r2SCAN+U predicts that FeIr(BO3)2 (space group R-3, No. 148) has a ρ of 6.64 g/cm3 and a formation energy with respect to competing phases of 56 meV per atom.
DFT-r2SCAN gives SbSF (space group Cmc21, No. 36) a V/N of 22 A^3/atom.
DFT-HSE06 gives V3O7 (space group Cm, No. 8) a calculated bandgap energy of 1.4 eV.
HSE06+D3 predicts that Mg2TeSe (space group R32) has a ΔHf of -1.0 eV/atom.
r2SCAN+U gives SrNi2(PO4)2·2H2O (space group C2/m, No. 12) a magnetic moment per atom of 0.0 μB per atom.
Experimentally, MnB (Pnma) has a net moment of 0.92 μB/atom (at 10 K, by vibrating-sample magnetometry, on a single crystal). DFT-r2SCAN predicts that MnB (space group I41/amd, No. 141) has a maximum atomic magnetic moment μ_max of 2.25 μ_B, a μ_0M_s of 1.52 T, a spin polarization ratio at the Fermi energy (absolute value) of 6 % and an energy of the lowest non-ferromagnetic order relative to the ferromagnetic state of 11 meV per magnetic atom.
DD-r2SCANH with spin-orbit coupling gives Pb3Bi2Si3O12 (space group P63/m, No. 176) an offset of the lowest direct gap above the band gap computed with DD-r²SCANH of 0.19 eV.
DFT-r2SCAN predicts that Mo2ZnN (space group P-3m1) has a ΔHf of -0.2 eV/atom.